According to DFT (PBE), YTlGe (Cmcm) has a lattice constant a of 4.708 Å, a lattice constant b of 10.30 Å, a lattice constant c of 6.085 Å, a density of 8.236 g/cm³, a mean distance to the nearest neighbour of 3.020 Å and a shortest distance between two atoms of 3.009 Å.
According to WC, O substituting for N (next to 3 Al and 1 Ga) in InGa2Al2N5 (R3m) (20% O) has a theoretical gap between filled and empty levels of 0.000 eV.
According to DFT (PBEsol), NiAg2 (Fmmm) has a lattice constant a of 3.916 Å, a lattice constant b of 3.917 Å, a lattice constant c of 11.34 Å, a density of 10.48 g/cm³, a mean distance to the nearest neighbour of 2.643 Å and a mean distance from Ag to its 12 nearest neighbours of 2.766 Å.
At the DFT (PBE) level, Ga5P2As3 (Imm2) shows a mean electron effective mass of 0.07 m_e.
According to DFT (PBEsol), YFeNi3Pt (P-6m2) has a net magnetic moment of 0.64 μB/atom.
At the DFT (PBE) level, a neutral Ge-on-C antisite in Ge2SiC (P3m1) (36-atom cell) shows a mean outward shift of the defect site's first shell of neighbours of 0.308 Å and a largest shift of a host atom of 0.329 Å.
According to WC, a (11-20)-oriented surface of LiCuClBr (P3m1) (thickness t = 7.8 Å) has a theoretical band gap of 2.22 eV.
According to DFT (PBE), MgSn2Zn3S3Se3 (P31m) has a density of 4.197 g/cm³, a mean distance to the nearest neighbour of 2.506 Å, a lattice constant a of 6.859 Å, a lattice constant c of 7.681 Å, a mean distance from Mg to its 4 nearest neighbours of 2.613 Å and a mean distance from Sn to its 4 nearest neighbours of 2.873 Å.
At the r2SCAN+D4 level, a neutral Na vacancy defect in thenardite (Na2SO4) (Fddd) (42-atom supercell, referenced to the pure elements) shows a formation energy of 5.26 eV.
According to DFT (PBEsol), the (100) surface of Sc2O3 (C2/m) (5.6 Å film) has a surface energy of 0.92 J/m2.
At the PW91 level, a (001)-oriented surface of orthorhombic Ta3N5 (thickness t = 15.5 Å) shows an electron affinity of 3.55 eV.
At the r2SCAN+rVV10 level, a neutral Se vacancy (site 3 of 3) in WMo3Se3Te5 (P3m1) (36-atom cell, from the pure elements) (remark: doubtful: it includes the strain energy of another functional's geometry) shows a formation energy of 3.32 eV.
According to HSE06 hybrid DFT, In substituting for Sn in vacancy-ordered double perovskite Cs2SnCl6 (Fm-3m) (1 in 4) has a theoretical widest gap near the Fermi level of 3.662 eV, a theoretical gap between filled and empty levels of 0.276 eV, a net spin moment of the cell of 1 μB and a largest spin moment on one atom of 0.113 μB. Measurements on undoped Cs2SnCl6 (vacancy-ordered double perovskite, Fm-3m) find a band gap of 3.9 eV.
At the rev-vdW-DF2 level, SnGeBi2Sb2Te8 (C2/m) shows a density of 6.828 g/cm³, a mean distance to the nearest neighbour of 3.038 Å, a lattice constant a of 27.68 Å, a lattice constant b of 4.363 Å, a lattice constant c of 7.579 Å and a β of the conventional cell of 95.39 °.
At the r2SCAN meta-GGA level, a (11-20)-oriented surface of Ag2In (R-3m) (thickness t = 4.7 Å) shows a work function of 4.39 eV.
At the DFT-LDA level, SiC (P63/mmc) shows a volume of 8.1 Å³/atom. Measurements on SiC (R3m) find a volume of 10.35 Å³/atom (diffraction).